First-principles data

| formula | symmetry | theory | remark | computed E_gap [eV] | experiment |
|---|---|---|---|---|---|
| Ga2 O6 Sr3 | P2_1/c | HSE06 | - | 4.52 | - |
| Ga1 H1 S2 | Pna2_1 | HSE06 | - | 3.68 | - |
| Pd5 Sb3 Sr1 | Cmcm | r²SCAN | - | 0.00 | - |
| Mg3ZnTe4 | Pmm2 | r2SCAN+rVV10 | - | 2.55 | - |
| Cd4 Ge1 S6 | Cc | HSEsol | - | 2.37 | band gap 2.52 eV |
| wolframite InTaO4 | - | G0W0 with spin-orbit coupling | - | 5.75 | - |
| Ba1 O2 Pd1 | Cmcm | r²SCAN | - | 1.91 | - |
| ordered KTe0.5Se1.5 | P2_1/c | HSE06 | - | 2.55 | - |
| BaY2O4 | Pnma | DD-r2SCANH with spin-orbit coupling | - | 5.93 | - |
| MnTi15S32 | R-3m | r2SCANh | - | 0.29 | - |
| As1 O5 V1 | P2_1/c | HSE06 | - | 3.98 | - |
| Ga8AsP7Se32 | I222 | HSE06 | - | 2.07 | - |
| ThTa2O7 | C2/m | HSE06 | - | 4.27 | - |
| LaSi2P6 | Cmc21 | DD-r2SCANH with r2SCAN's spin-orbit coupling | - | 1.48 | - |
| ErFe6Al6 | Immm | r²SCAN | 4f levels left out | 0.00 | - |
| ordered Hg0.25Zn0.75Se | P-43m | HSE06 | - | 1.61 | - |
| MgZn2S3 | Cmc21 | DD-RSH-CAM with spin-orbit coupling | - | 4.63 | - |
| Co1 Zr2 | I4/mcm | PBEsol | - | 0.00 | band gap 0 eV (a metal, no gap) |
| Br1 Ca2 H3 | P-3m1 | HSE06 | - | 2.54 | - |
| Li2SnSe3 | Cc | HSE06 | - | 2.21 | - |
| Hf2 N4 Zr1 | Fd-3m | HSE06 | - | 1.79 | - |
| Bi1 O4 Sc1 | P2/c | HSE06+D3 | - | 2.93 | - |
| Al2 Ge1 Te1 | P-4m2 | HSE06 | - | 0.99 | - |
| Ag1 Cu1 Hg1 S4 Sn1 | I-4 | HSE06 | - | 0.74 | - |
| CdAsP | Pna21 | HSEsol | - | 1.79 | - |
| Cr1 Cs2 F6 Na1 | R-3m | HSE06 | - | 5.92 | - |
| Ag4Ga | I4/m | r2SCAN+rVV10 | - | 0.00 | - |
| Cu1 Ni1 O12 V4 | C2 | HSE06 | - | 3.37 | - |
| F48 In8 Mn1 P7 | P1 | HSE06 | - | 2.01 | - |
| In1 O6 Y3 | R-3 | HSE06 | - | 5.20 | Y1.5In0.5O3 (alloy, Ia-3): band gap 4.7 eV (film, UV-vis transmission) |
| ordered Mg0.5Cd0.5S | I-42d | r2SCAN+rVV10 | - | 2.69 | - |
| O16 Ta1 Zr7 | P1 | HSE06 | - | 1.03 | - |